[rev-vdW-DF2] LiNiPO4 (Pnma) (remark: without LO-TO splitting): top zone-centre optical mode = 1074 1/cm
[DFT (LDA)] AlB2-type TaB2 (P6/mmm): formation enthalpy = -0.72 eV per atom [experiment: formation enthalpy -209.2 kJ/mol (hexagonal, 298 K)]
[vdW-DF2] monoclinic SmK3As2S8 (No. 15) (remark: 4f levels left out): calculated minimum direct energy gap = 1.40 eV [experiment: band gap 2.2 eV (UV/vis/NIR spectroscopy)]
[DFT-r2SCAN] EuGe2-type strontium digermanide: cell length a = 4.124 angstrom, c = 5.166 angstrom [experiment: a = 4.104, c = 5.165 Å (diffraction)]
[vdW-DF2] orthorhombic Mg10Si3O18H4 (No. 34): V/N = 9.4 Å3/atom [experiment: volume 8.94 Å³/atom (diffraction)]
[RPBE] C15 Fe2Zr: spin magnetic moment of Zr = 0.49 μ_B, spin magnetic moment of Fe = 2.05 μ_B [experiment: ordered moment -0.32 μB (single crystal, for Zr, 4.2 K, polarized and unpolarized neutron diffraction), ordered moment 1.56 μB (MgCu2 type, for Fe)]
[LAK] perovskite gadolinium scandate: calculated minimum direct energy gap = 4.89 eV
[vdW-DF3-opt2] heazlewoodite (nickel subsulfide): sound velocity, longitudinal = 5.94 km s⁻¹, transverse sound velocity v_t = 3.09 km s⁻¹, Debye temperature T_D = 434 K
[DFT-PBE] rock salt potassium chloride: highest phonon frequency as q → 0 including the nonanalytic term = 197 1/cm, LO phonon frequency at Γ = 197 1/cm [experiment: zone-centre LO phonon 211 cm⁻¹ (at 77 or 295 K)]
[r²SCAN+rVV10] Ca2Ta2O7 (C2): V/N = 12.8 Å3/atom [experiment: Ca2Ta2O7 (Fd-3m): volume 12.67 Å³/atom (diffraction)]
[rev-vdW-DF2] orthorhombic BaV2O6·H2O (No. 19): V/N = 13.6 Å3/atom
[DFT-PBE] cubic europium (No. 229) (remark: in its own antiferromagnetic order): magnetic moment = 0.00 μB/atom
[DFT-PBEsol] D022 Ni3V: V/N = 10.8 Å3/atom [experiment: volume 11.14 Å³/atom (diffraction)]
[BEEF-vdW] hexagonal close-packed osmium: sound velocity, longitudinal = 5.75 km s⁻¹, transverse sound velocity v_t = 3.42 km s⁻¹, Debye temperature T_D = 464 K [experiment: longitudinal speed of sound 5750 m/s (polycrystal, 293 K), transverse speed of sound 3340 m/s (hcp), Debye temperature 500 K (low-temperature value)]
[PBE0] NaCl-type thulium monotelluride, explicit 4f valence electrons, structure from r²SCAN+U: calculated band-gap energy = 1.24 eV [experiment: band gap 0.3 eV (4f-5d gap)]
[optB88-vdW] trigonal ZnMn2As2 (No. 164) (remark: in its own antiferromagnetic order): magnetic moment = 0.00 μB/atom